Calculated properties

Crystal	Symmetry	System	Theory	Remark	Result	observed
MnP-type FeAs	Pnma, #62	-	DFT (r2SCAN)	-	pressure coefficient of the highest-frequency mode 4.9 cm-1/GPa; −∂ln ν/∂ln V for the topmost phonon mode 1.48; minimum mode Grüneisen parameter γ_min (ω ≥ 50 cm-1) 0.94; bulk modulus of elasticity 93 GPa	bulk modulus = 113.5 GPa (orthorhombic MnP-type, powder, 300 K, x-ray diffraction in diamond anvil cell)
trigonal AlGeSe3	P-31m, #162	T = 300 K	r2SCAN+rVV10	-	intragrain lattice thermal conductivity along a for a grain size of 100 nm 5.2 W m-1 K-1; lattice thermal conductivity along the b axis within a single 100 nm grain 5.2 W m-1 K-1; κ_L along c in a single 100 nm grain 0.73 W m-1 K-1	-
orthorhombic MgScVS4	Imma, #74	-	DFT (r2SCAN)	without LO-TO splitting	maximum zone-center phonon frequency (no LO-TO splitting) 374 cm⁻¹	-
rhombohedral Zr3O	R-3c, #167	T = 600 K	DFT (r2SCAN)	metallic, and in good metals electrons carry most of the heat; by r2SCAN, their part is 13 W/(m K) at 300 K; the lattice part leaves out scattering by electrons, so may be too high	phononic part of the thermal conductivity 8.2 W m-1 K-1; phonon thermal conductivity of the isotopically pure crystal 8.7 W m-1 K-1; lattice thermal conductivity κ_L for 100 nm grains 6.4 W m-1 K-1; lattice heat diffusivity 3.7 mm²/s; heat capacity at constant volume (C_v) 2.23 MJ/(m³ K); anharmonic linewidth/frequency (heat-capacity-weighted, %) 1.4	-